I1 Li1 in P-3m1, uniaxial ε_[1-100] = +1%, ε_⊥ = 0
functional: vdW-DF2
remark: without LO-TO splitting
highest-frequency Γ mode without LO–TO splitting: 272 cm⁻¹
lab value: I1 Li1 (Fm-3m): highest zone-centre phonon 144 cm⁻¹ (film, far-infrared transmission)

Ge1 O6 Zr2 in Cm
functional: r²SCAN+D3(BJ)
remark: without LO-TO splitting
highest-frequency Γ mode without LO–TO splitting: 798 cm⁻¹

As2 S1 Sc3 in Immm, -1% (100) biaxial strain
functional: r2SCAN
remark: without LO-TO splitting
highest-frequency Γ mode without LO–TO splitting: 289 cm⁻¹

AgInSe2O8 in C2/m
functional: SevenNet-0 (machine-learned potential)
remark: without LO-TO splitting
highest-frequency Γ mode without LO–TO splitting: 877 cm⁻¹

Ba2 Mg2 S3 Se1 in Pmm2
functional: r²SCAN+D3(BJ)-ATM
remark: without LO-TO splitting
highest-frequency Γ mode without LO–TO splitting: 343 cm⁻¹

O4 Te1 Zn1 in P2/c, external pressure of 12 GPa
functional: HSE06
remark: without LO-TO splitting
highest-frequency Γ mode without LO–TO splitting: 872 cm⁻¹

TaPt5 in Cmmm, at 2 GPa
functional: EAM (force field)
remark: without LO-TO splitting
highest-frequency Γ mode without LO–TO splitting: 163 cm⁻¹

F6 Mo1 Zn1 in R-3
functional: SevenNet-0 (machine-learned potential)
remark: without LO-TO splitting
highest-frequency Γ mode without LO–TO splitting: 588 cm⁻¹

Ag2 Ge1 Hg1 Se2 Te2 in Fmm2, uniaxial ε_[100] = +3%, ε_⊥ = 0
functional: PET-MAD-S 1.6 (machine-learned potential)
remark: without LO-TO splitting
highest-frequency Γ mode without LO–TO splitting: 229 cm⁻¹

Ir1 S2 in P4_2/mnm
functional: r2SCAN
remark: without LO-TO splitting
highest-frequency Γ mode without LO–TO splitting: 485 cm⁻¹

L12 NbRu3 in Pm-3m, -2.4% (111) biaxial strain
functional: r2SCAN
remark: without LO-TO splitting
highest-frequency Γ mode without LO–TO splitting: 235 cm⁻¹

monoclinic wolframite-type CuWO4 in P2/c, +3% (010) biaxial strain
functional: HSE06
remark: not the ground state; without LO-TO splitting
highest-frequency Γ mode without LO–TO splitting: 959 cm⁻¹
lab value: unstrained CuWO4 (P-1): highest zone-centre phonon 905.9 cm⁻¹ (single crystal, Raman scattering)

ordered Sn0.2Ge0.4Si0.4 in Imm2
functional: r2SCAN
remark: without LO-TO splitting
highest-frequency Γ mode without LO–TO splitting: 452 cm⁻¹

Co1 Mn2 Sn1 in F-43m, uniaxial ε_[111] = +2.4%, ε_⊥ = 0
functional: r2SCAN
remark: without LO-TO splitting
highest-frequency Γ mode without LO–TO splitting: 239 cm⁻¹

Ge1 Pb3 in I-42d
functional: MACE-MPA-0 (machine-learned potential)
remark: without LO-TO splitting
highest-frequency Γ mode without LO–TO splitting: 163 cm⁻¹

ordered MgSe0.5Te0.5 in R-3m
functional: WC
remark: without LO-TO splitting
highest-frequency Γ mode without LO–TO splitting: 309 cm⁻¹

Ca1 Ra1 Se2 in R-3m, lattice parameters set to RaPbSe2 values
functional: HSE06
remark: without LO-TO splitting
highest-frequency Γ mode without LO–TO splitting: 184 cm⁻¹

Ba4 Bi1 Br1 Te2 in I4/mmm
functional: PBEsol
remark: without LO-TO splitting
highest-frequency Γ mode without LO–TO splitting: 105 cm⁻¹

Ag1 Au5 in Cmmm, uniaxially strained by -0.5% along [010]
functional: EAM (force field)
remark: without LO-TO splitting
highest-frequency Γ mode without LO–TO splitting: 143 cm⁻¹

Be1 Cs4 Sb2 in R-3m
functional: PET-OMat-S (machine-learned potential)
remark: without LO-TO splitting
highest-frequency Γ mode without LO–TO splitting: 675 cm⁻¹

Mg1 O3 Zn2 in P3m1, external pressure of 15 GPa
functional: PBEsol
remark: without LO-TO splitting
highest-frequency Γ mode without LO–TO splitting: 653 cm⁻¹

As1 Au1 S2 in Pm, lattice parameters set to AuPS2 values
functional: r²SCAN+D3(BJ)
remark: without LO-TO splitting
highest-frequency Γ mode without LO–TO splitting: 444 cm⁻¹

Os1 Sb4 in C222_1
functional: PBEsol
remark: without LO-TO splitting
highest-frequency Γ mode without LO–TO splitting: 214 cm⁻¹

CaZr2Co2 in I4/mmm
functional: HISS
remark: without LO-TO splitting
highest-frequency Γ mode without LO–TO splitting: 260 cm⁻¹

HfZr5Al3N3 in Cm, on the lattice of HfZr5Ga3N3
functional: PET-OMat-S (machine-learned potential)
remark: without LO-TO splitting
highest-frequency Γ mode without LO–TO splitting: 519 cm⁻¹

orthorhombic Bi2S3, shear strain of +2.4% between the [010] and [100] directions
functional: HSE06+D3
remark: without LO-TO splitting
highest-frequency Γ mode without LO–TO splitting: 315 cm⁻¹

F1 H1 Na1 in C2/m
functional: r2SCAN
remark: without LO-TO splitting
highest-frequency Γ mode without LO–TO splitting: 4322 cm⁻¹

H1 I2 Rb1 in I4/mcm, lattice parameters set to CsHI2 values
functional: PBEsol+D3(BJ)
remark: without LO-TO splitting
highest-frequency Γ mode without LO–TO splitting: 1028 cm⁻¹

Cu3 In2 in C2/m
functional: PET-OMAD-S (machine-learned potential)
remark: doubtful: it relaxed to a cell whose proportions differ from the given one's by over 8%; without LO-TO splitting
highest-frequency Γ mode without LO–TO splitting: 207 cm⁻¹

NbAu in Pmma, on the lattice of NbPt
functional: PBEsol
remark: without LO-TO splitting
highest-frequency Γ mode without LO–TO splitting: 236 cm⁻¹

Li1 Na2 Sb1 in F-43m
functional: MACE-MPA-0 (machine-learned potential)
remark: without LO-TO splitting
highest-frequency Γ mode without LO–TO splitting: 251 cm⁻¹

Fe1 Sb1 Zn1 in P4/nmm
functional: PET-OMat-S (machine-learned potential)
remark: without LO-TO splitting
highest-frequency Γ mode without LO–TO splitting: 261 cm⁻¹